{"formula": "α-quartz SiO2", "sg": "P3221", "case": "-0.5% biaxial strain in the (0001) plane", "xc": "non-SCC DFTB (tight binding)", "E(ε) − E(0) [meV per atom]": 0.147, "mean in-plane stress (negative in compression) [GPa]": -0.387}
{"formula": "NbAlMg2O6", "sg": "R3, No. 146", "case": "R3 ordering, 54% unlike pairs", "xc": "AM05", "remark": "doubtful: it includes the strain energy of another functional's geometry", "energy per atom referenced to the R3-ordered phase with 46% unlike pairs [meV per atom]": 12.53}
{"formula": "Pt7Ge2Si2", "sg": "P3m1, No. 156", "xc": "vdW-DF2", "density of states within about 0.4 eV of the Fermi energy [states/eV per atom]": 0.260}
{"formula": "SnVS4", "sg": "Cmmm, No. 65", "case": "at 3 GPa", "xc": "PBE", "net magnetic moment μ [μB/atom]": 0.18}
{"formula": "BN (boron nitride)", "case": "two-dimensional crystal", "xc": "MS2", "remark": "without LO-TO splitting", "highest phonon wavenumber at q = 0 (without LO–TO splitting) [cm-1]": 1386}
{"formula": "Sr2AlNbO6", "sg": "P4/mmm", "xc": "PBEsol", "heat of formation [eV atom⁻¹]": -3.09}
{"formula": "Ge3Si2", "sg": "R-3m", "case": "+2.4% biaxial strain in the (0001) plane", "xc": "PBEsol", "a-axis length [Å]": 4.031, "c [Å]": 47.77, "ρ [g cm⁻³]": 4.061, "mean nearest-neighbour (NN) spacing [Å]": 2.415, "shortest Si–neighbor distance in the first coordination shell [Å]": 2.399, "distance from silicon to the furthest atom in its first coordination sphere [Å]": 2.448}
{"formula": "Sr2CuWO6", "sg": "Fm-3m", "xc": "PBEsol", "cell volume per atom [A^3/atom]": 12.3, "experiment": "Sr2CuWO6 (I4/m): volume = 12.32 Å³/atom (diffraction)"}
{"formula": "NbSr3LiO6", "sg": "R-3c, No. 167", "xc": "r²SCAN+D3(BJ)", "cell volume per atom [A^3/atom]": 13.9}
{"formula": "In2O3 (indium sesquioxide)", "sg": "Pnma, No. 62", "xc": "PBEsol", "calculated band gap [eV]": 0.26, "experiment": "In2O3 (Ia-3): optical gap = 3.7 eV (roughly, the onset of strong absorption, above a weak onset, at an unstated temperature)"}
{"formula": "CdHg4Se5", "sg": "Imm2", "xc": "r2SCAN", "incompressibility [GPa]": 50}
{"formula": "SrLi4Se2I2", "sg": "P4/mmm, No. 123", "xc": "PBEsol", "elastic tensor component C13 [GPa]": 15.61, "elastic tensor component C33 [GPa]": 33.60, "elastic tensor component C44 [GPa]": 7.39, "ν_H": 0.308, "polycrystalline longitudinal sound velocity [km/s]": 3.305, "speed of sound (shear waves, polycrystal) [km/s]": 1.740}
{"formula": "ZnCdSSe", "sg": "R3m, No. 160", "case": "+0.5% (0001) biaxial strain", "xc": "PET-OMat-S (machine-learned potential)", "softest optical mode frequency at q = 0 (negative if unstable) [cm-1]": 48.27}
{"formula": "NbVN2", "sg": "P3m1", "case": "+1% biaxial strain in the (0001) plane", "xc": "PBE", "density of states within about 0.2 eV of the Fermi energy [states/eV per atom]": 0.416, "E(ε) − E(0) [meV per atom]": 3.745, "mean in-plane stress (negative in compression) [GPa]": 6.203}
{"formula": "BaLiAs", "sg": "P-6m2, No. 187", "case": "+2.4% (0001) biaxial strain", "xc": "r2SCAN", "remark": "doubtful; without LO-TO splitting", "highest phonon wavenumber at q = 0 (without LO–TO splitting) [cm-1]": 404}
{"formula": "TaSTe", "sg": "P-6m2, No. 187", "xc": "PBEsol", "density of states within about 0.2 eV of the Fermi energy [states/eV per atom]": 1.081}
{"formula": "fcc Ir", "sg": "Fm-3m", "xc": "PBEsol", "density of states within about 0.2 eV of the Fermi energy [states/eV per atom]": 0.886, "mean carrier speed at the Fermi energy [10⁵ m/s]": 8.032, "G_VRH [GPa]": 253.5, "polycrystalline Young's modulus (Hill) [GPa]": 625.8, "elastic tensor component C11 [GPa]": 659.0, "elastic tensor component C12 [GPa]": 259.3, "experiment": "shear modulus = 210 GPa (fcc, 298 K, annealed), Young's modulus = 528 GPa (fcc), C11 = 600 GPa (single crystal, 294 K), C12 = 242 GPa (single crystal, 300 K)"}
{"formula": "AlCoMo2", "sg": "F-43m, No. 216", "xc": "PW91", "mean carrier speed at the Fermi energy [10⁵ m/s]": 2.049}
{"formula": "half-Heusler SnPdHf", "xc": "PBEsol", "G_VRH [GPa]": 64.06, "polycrystalline Young's modulus (Hill) [GPa]": 166.5, "elastic tensor component C11 [GPa]": 208.1, "elastic tensor component C12 [GPa]": 103.6, "elastic tensor component C44 [GPa]": 73.42}
{"formula": "Janus MoSSe", "sg": "P3m1, No. 156", "case": "at the lattice parameters of GeSSe", "xc": "WC", "mean carrier speed at the Fermi energy [10⁵ m/s]": 2.269}
{"formula": "Ca3Ga8", "sg": "Immm", "case": "+1% biaxial strain in the (001) plane", "xc": "PET-OMat-S (machine-learned potential)", "cell volume per atom [A^3/atom]": 22.5}
{"formula": "LiBrF6", "sg": "R-3, No. 148", "xc": "PBEsol", "heat of formation [eV atom⁻¹]": -1.48}
{"formula": "Sn4CuAgNi2", "sg": "P2/m, No. 10", "xc": "PBEsol", "mean bond length between the Ag site and its 8 nearest neighbours [Å]": 2.746}
{"formula": "Al2AsSb", "sg": "R3m, No. 160", "case": "[0001]–[1-100] shear strain: +3.6%", "xc": "PBEsol", "mean nearest-neighbour (NN) spacing [Å]": 2.516, "shortest As–neighbor distance in the first coordination shell [Å]": 2.466, "distance from arsenic to the furthest atom in its first coordination sphere [Å]": 2.541}
{"formula": "fluorite-type cobalt disilicide", "case": "-2% (001) biaxial strain", "xc": "GFN1-xTB (tight binding)", "cell volume per atom [A^3/atom]": 13.5, "experiment": "unstrained CoSi2 (Fm-3m): volume = 12.87 Å³/atom (diffraction)"}
{"formula": "ZnCdS2", "sg": "Ima2, No. 46", "xc": "MACE-MPA-0 (machine-learned potential)", "cell volume per atom [A^3/atom]": 23.1}
{"formula": "PtCo", "sg": "Pm-3m, No. 221", "xc": "PBE", "net magnetic moment μ [μB/atom]": 1.17, "experiment": "PtCo (P4/mmm): net moment = 1.2 μB/atom"}
{"formula": "TiMoCN", "sg": "R3m", "xc": "TPSS", "density of states within about 0.2 eV of the Fermi energy [states/eV per atom]": 0.395, "mean carrier speed at the Fermi energy [10⁵ m/s]": 5.206}
{"formula": "LiNaCl2", "sg": "P4/mmm, No. 123", "xc": "PBE", "remark": "doubtful", "direction-averaged hole mass m_h (harmonic mean) [mₑ]": 1.271}
{"formula": "Sc5In2N7", "sg": "I4/mmm", "case": "-2.25% biaxial strain in the (001) plane, other dimensions held", "xc": "PBEsol", "E(ε) − E(0) [meV per atom]": 20.32, "mean in-plane stress (negative in compression) [GPa]": -12.90}
{"formula": "SnGe2Si2", "sg": "R3m", "xc": "WC", "calculated band gap [eV]": 0.00}
{"formula": "SnNbTe4", "sg": "P3m1, No. 156", "xc": "rVV10", "density of states within about 0.2 eV of the Fermi energy [states/eV per atom]": 0.886}